Compound	Symmetry	System	Functional	Result	measured
WMo2	I4/mmm	-	GGA-PBEsol	a 3.136 Å; cell length c 9.417 Å; ρ 13.48 g/cm3; average nearest-neighbor distance 2.717 Å; separation of the closest pair of atoms 2.717 Å	-
Ga1 N1	-	Si_{Ga} center, 5.56% Si substitution	GGA-PBEsol	a 3.179 Å; cell length c 5.193 Å; average nearest-neighbor distance at the 4-coordinate dopant site 1.788 Å; change in cell volume per atom 0.008 %	-
CuIn5O8	F-43m	-	GGA-PBE	a 9.176 Å	-
Ge1 Mg2 N4 Si1	Pc, monoclinic	O_{N} center (site 2 of 4), 1 of 16 replaced	GGA-PBE	a 5.146 Å; b lattice parameter 6.604 Å; cell length c 5.469 Å; average nearest-neighbor distance at the 4-coordinate dopant site 2.042 Å; change in cell volume per atom 1.357 %	-
Cu1 La4 Li1 O8	Cmmm, orthorhombic	-	LDA	a 5.177 Å; b lattice parameter 12.99 Å; cell length c 5.170 Å	a = 5.251, b = 13.154, c = 5.252 Å (diffraction, on the paper's own axes)
Fe1 Li1 P1	P4/nmm, tetragonal	-	GGA-PBEsol	a 3.648 Å; cell length c 5.827 Å	a = 3.696 Å (single crystal)
Au1 Co3	Pm-3m, cubic	-	GGA-PBEsol	a 3.647 Å	-
fcc La	Fm-3m	-	GGA-PBE	a 5.293 Å; ρ 6.222 g/cm3; average nearest-neighbor distance 3.743 Å; average distance between La and its 12 nearest neighbours 3.743 Å	a = 5.305 Å (cubic), density = 6.17 g/cm³ (β (cubic))